| Formula | Symmetry | Case | Functional | Remark | Result | measured |
|---|---|---|---|---|---|---|
| GaIn3LiP3TeS | C2 | - | r2SCAN+rVV10 | - | lattice thermal conductivity along the a axis at 300 K from the Boltzmann transport equation with r2SCAN 10.84 W m-1 K-1; lattice thermal cond. κ_latt ∥ b (T = 300 K, r2SCAN, Boltzmann eq.) 2.53 W m-1 K-1; c-axis phonon thermal conductivity κ_ph at T = 300 K (Boltzmann transport equation, r²SCAN meta-GGA) 11.16 W m-1 K-1; Λ_50 at 300 K (phonon BTE, r2SCAN) 88.8 nm; isotopically pure average lattice thermal conductivity at 300 K (r2SCAN, BTE) 8.34 W m-1 K-1; four-phonon scattering rate of heat-carrying phonons normalized to their total rate at 300 K (Boltzmann equation, r2SCAN functional) 20.8 % | - |
| SnInSbO6 | P42nm | temperature: 300 | Boltzmann equation in r2SCAN | - | orientation-averaged phonon thermal conductivity at 300 K from r²SCAN Boltzmann transport calculations 28.01 W m-1 K-1; smallest principal value of the lattice thermal conductivity tensor at 300 K calculated with the r²SCAN functional 25.7 W m-1 K-1; κ_ph anisotropy ratio (max/min, 300 K, r2SCAN-BTE) 1.26; ⟨Γ/ω⟩ (phonon BTE, r2SCAN, 300 K) 0.84 %; relative coherence contribution to the lattice thermal conductivity at 300 K (BTE, r2SCAN) 1.26 % | - |
| LiMo2O4H | Cm | - | r2SCAN+U | - | calculated minimum vertical gap between the valence and conduction bands 3.34 eV | - |
| ZnPd2Ca2(013) | Immm | - | r²SCAN | - | surface energy γ 0.93 J/m2 | - |
| GaInZn2Li2P4 | P3m1 | - | HSE06 | - | calculated band-gap energy 1.34 eV | - |
| SnPb3Ge4Te8(111) | Cm | - | r2SCAN+rVV10 | - | surface energy γ 0.39 J/m2 | - |
| LiSH | P4/nmm | - | vdW-DF-cx | - | mean atomic volume 16.6 A^3/atom | LiSH (Ama2): volume = 15.90 Å³/atom (diffraction) |
| NF7C | R3m | - | HSE06 | - | calculated band-gap energy 9.54 eV | - |
| Pb2AsS | R-3m | - | G0W0@r2SCAN | - | G0W0 quasiparticle lifetime of electrons 2 eV above the Fermi level 16.1 fs; inelastic mean free path (IMFP) of 2 eV electrons from G₀W₀ 10.8 nm; inelastic mean free path (IMFP) of 5 eV electrons from G₀W₀ 1.9 nm; hot-hole lifetime at 2 eV (G0W0) 3.2 fs; hole λ_inel (2 eV, G₀W₀) 2.0 nm | - |
| Au2RbPO4 | I-42d | - | HSE06 | - | calculated band-gap energy 4.59 eV | - |
| Al2LiAsS2 | I-4m2 | - | r²SCAN | - | ΔH_f -1.15 eV per atom | - |
| WSiO5 | Cc | - | r2SCAN+U | - | ΔH_f -2.56 eV per atom | - |
| NbZrN | P4/nmm | - | r²SCAN | - | mean atomic volume 14.5 A^3/atom | - |
| Ti2AlO4 | Fd-3m | - | r²SCAN | - | mean atomic volume 10.3 A^3/atom | - |
| Ga4Au3NaS8 | P1 | - | r2SCANh | - | calculated band-gap energy 2.57 eV | - |
| ZnAg3Pd4 | R-3m | - | PBEsol | - | mean atomic volume 15.1 A^3/atom | - |
| HfLaN2 | R-3m | - | r²SCAN | - | smallest principal value of ħω_p 4.58 eV; ratio of the second-largest to the largest principal plasma energy 1; solar absorption efficiency of a flat surface 47 %; visible light transmission (VLT) at 10 nm film thickness 78 %; −ε_1/ε_2 at 633 nm 0.77; reflectivity R(λ = 633 nm) 42 % | - |
| CuAu2O4 | I41/a | - | r2SCAN+U | - | shear elastic modulus 23 GPa; elastic modulus 61 GPa | - |
| In2Be3Te4 | I-4m2 | - | r2SCAN, harmonic | - | lowest Γ-point optical phonon frequency (r2SCAN, negative if imaginary) 42 1/cm; r2SCAN maximum zone-center phonon frequency without the nonanalytic correction 513 1/cm; lowest cell-doubling phonon frequency (r2SCAN, negative if imaginary) 19 1/cm; most negative vibrational frequency with the r2SCAN meta-GGA (0 if all frequencies are real) 0 1/cm; maximum phonon frequency (r2SCAN) 513 1/cm; average phonon frequency ⟨ω⟩ calculated with r2SCAN 208 1/cm | - |
| ScYLiNaSeS3 | R3m | - | r²SCAN | - | density 3.21 g cm⁻³; ΔE vs. competing phases 51 meV per atom; cohesive energy per atom 4.77 eV per atom | - |
| CsGdS2 | P63/mmc | - | r2SCAN+rVV10 | - | ΔH_f -2.14 eV per atom | - |
| Al3ZnPd4 | I4/mmm | - | r²SCAN | - | ΔH_f -0.82 eV per atom | - |
| RuPaSiP7 | P-3 | - | r²SCAN | - | density 5.30 g cm⁻³; ΔE vs. competing phases 180 meV per atom; cohesive energy per atom 4.57 eV per atom | - |
| MnSi3P5 | P1 | - | r²SCAN | - | bulk modulus B_0 122 GPa | - |
| GaIn2Pd2 | P-3m1 | - | r²SCAN | - | ΔH_f -0.55 eV per atom | - |
| In2IrSr2As3 | P-6m2 | - | r²SCAN | - | magnetic moment 0.00 Bohr magnetons per atom | - |
| AlTaB4 | P6/mmm | - | r2SCAN+rVV10, with independent particles | - | thin-film extinction coefficient (k) at λ = 193 nm 1.89; film refractive index at 193 nm 2.50; thickness for OD 3 at 193 nm 54 nm | - |
| ZnNiP2O7 | P21/c | - | r2SCAN+U | without scattering by spins | a-axis lattice thermal conductivity κ_lat at 300 K (r2SCAN+U, phonon BTE) 4.05 W m-1 K-1; b-axis κ_L at 300 K from the phonon BTE with r2SCAN+U 3.13 W m-1 K-1; phonon thermal conductivity in the c direction at 300 K from the BTE with r2SCAN+U force constants 3.96 W m-1 K-1; r2SCAN+U Boltzmann-transport lattice thermal conductivity κ_l along the highest-κ direction at 300 K 4.49 W m-1 K-1; orientation-averaged κ_ph at 300 K with all elements monoisotopic (Boltzmann transport, r2SCAN with a Hubbard U correction) 3.52 W m-1 K-1 | - |
| W5MoTe12 | P-62m | temperature: 300 | r2SCAN+rVV10 | - | r2SCAN Boltzmann-transport lattice thermal conductivity κ_l along the best-conducting direction at 300 K 23.80 W m-1 K-1; isotopically pure average lattice thermal conductivity at 300 K (r2SCAN, BTE) 17.04 W m-1 K-1; four-phonon scattering rate of heat-carrying phonons normalized to their total rate at 300 K (Boltzmann equation, r2SCAN functional) 3.2 %; Λ_50 at 300 K (phonon BTE, r2SCAN) 136.3 nm; lattice thermal conductivity along the a axis at 300 K from the Boltzmann transport equation with r2SCAN 23.80 W m-1 K-1; lattice thermal cond. κ_latt ∥ b (T = 300 K, r2SCAN, Boltzmann eq.) 23.80 W m-1 K-1 | - |
| zirconium titanate | P21212 | - | HSE06 | - | ΔH_f -3.34 eV per atom | ZrTiO4 (alloy, Pbcn): formation enthalpy = -2024 kJ/mol (298 K, oxide-melt solution calorimetry) |
| NbHfCd2O6 | R3 | - | HSE06 | - | magnetic moment 0.00 Bohr magnetons per atom | - |
| Th4TiGe4MoN14 | P-4 | - | HSE06 | - | ΔH_f -0.93 eV per atom | - |